We ran r2SCAN on the (0001) surface plane of NaTaN2 (space group R-3m) and found that its E_surf is 1.17 J/m^2.
We ran r2SCAN on the (100) surface plane of V6GaSn (space group Pm-3) (remark: on the V2Sn side of (100), with the saddle 0.53 eV below the gas) and found that its r²SCAN barrier height Eb for dissociative chemisorption of gaseous NH3 is 0.00 eV.
We ran r2SCAN+rVV10 on HoCrO4Cl (space group C2/m) and found that its E_f is -2.60 eV atom⁻¹.
When the (30-1) surface plane of Mn3Pd7 (space group C2/m) is calculated with r2SCAN, the work function Φ is 4.58 eV.
When cubic SrWO3 is calculated with r2SCAN, the mass per unit volume is 8.36 g cm⁻³, the crystal binding energy relative to isolated atoms is 6.23 eV atom⁻¹ and the density of states at the Fermi level is 0.258 per eV per atom.
We ran DD-r2SCANH on Ca2PN3 (space group Cmce) and found that its excess of the smallest direct bandgap over the fundamental bandgap at the DD-r2SCANH level is 0.04 eV.
We ran r2SCAN on Pb3TiO6 (space group C2/m) and found that its K0 is 150 GPa.
We ran HSE06 on copper diphosphide (CuP2) (space group P21/c) and found that its calculated electronic band gap is 1.50 eV. Measurements on CuP2 (P21/c) find a band gap of 1.55 eV (optical absorption edge at room temperature).
When titanium(IV) oxide-II (space group Pbcn) is calculated with r2SCAN+rVV10, the net spin moment is 0.00 Bohr magnetons per atom.
When the (021) surface plane of K2Nb3Br9 (space group C2/m) is calculated with r2SCAN+rVV10, the E_surf is 0.24 J/m^2.
When the (210) surface plane of FeB-type zirconium monogermanide is calculated with RPBE, the RPBE E_ads(H2O, molecular) is -0.56 eV.
When a neutral missing O atom (VO) in La3HgO2 (space group Immm) is calculated with r2SCAN, the net magnetic moment of the vacancy supercell relative to the pristine supercell is 0.00 Bohr magnetons.